Computed values

DFT-LDA gives the SnCdSrH2(11-20) surface (P3m1, #156) (thickness t = 14.2 Å) a VBM depth below vacuum of 4.34 eV. DFT (PBE) predicts that Hg2NaSI (P4/mmm, #123) (remark: doubtful) has an electronic DOS in a window of about ±0.4 eV centered on the Fermi energy of 0.164 states/eV per atom. HSE06@PBE gives the ferroelectric LN(11-20) surface (R3c, #161) (thickness t = 5.2 Å) a calculated Eg of 5.44 eV. Experiment gives bulk LiNbO3 (trigonal, R3c) a band gap of 4.0 eV. DFT (PBEsol) gives a neutral Ga vacancy in zinc-blende GaSb (F-43m) (32-atom cell, Sb-rich) (remark: doubtful) a formation energy of 1.11 eV. MACE-MPA-0 (machine-learned potential) gives the CdGePAs(11-20) surface (R3m, #160) (thickness t = 10.2 Å) a specific surface energy of 0.11 J/m². hybrid DFT (HSE06) predicts that theta-aluminium oxide has a calculated Eg^dir of 6.455 eV. Experiment gives Al2O3 (corundum (alpha), R-3c) an optical gap of 8.8 eV (300 K, optical spectroscopy). DFT-LDA gives the Sn2AuLi(10-10) surface (P-3m1, #164) (thickness t = 15.0 Å) an electronic DOS in a window of about ±0.2 eV centered on the Fermi energy of 0.444 states/eV per atom. DFT (PBE) gives MoW2S5Se (Cm, #8) (remark: doubtful: it includes the strain energy of another functional's geometry) a formation energy per atom of -0.82 eV/atom.